Simulation summary

* Ba₇Ru₂O₁₂ (P2₁2₁2): hybrid DFT (HSE06) computed band gap 2.83 eV
* TlAuSe₂ (I4̄2d): hybrid DFT (HSE06) computed band gap 0.00 eV
* Na₃Al₂V₃O₁₂ (Ia3̄d): DFT (r2SCAN) computed band gap 3.69 eV
* (SF₃)(BF₄) (trifluorosulfonium tetrafluoroborate) (P2₁3): hybrid DFT (HSE06) computed band gap 7.73 eV
* CuCdAuSiTe4 (I-4): HSE06+D3 computed band gap 1.08 eV
* TaIrSn (F4̄3m): DD-r2SCANH with spin-orbit coupling computed band gap 1.38 eV; vs experiment: optical gap 2.4 eV (diffuse reflectance)
* V₂WRe (Fm3̄m): DFT (r2SCAN) computed band gap 0.00 eV
* SrHoNiH₅ (P2₁3): DFT (r2SCAN) (remark: 4f levels left out) computed band gap 2.57 eV
* β-gallium(II) sulfide: TASK computed band gap 2.62 eV; vs experiment: band gap 2.5 eV
* Sc₃Ti₅N₈ (R3̄m): DFT (r2SCAN) computed band gap 0.00 eV
* KAlO2 (Pbca): hybrid DFT (HSE06) computed band gap 5.97 eV
* Sr₂CdBiAs (Cmc2₁): G0W0 with spin-orbit coupling computed band gap 0.65 eV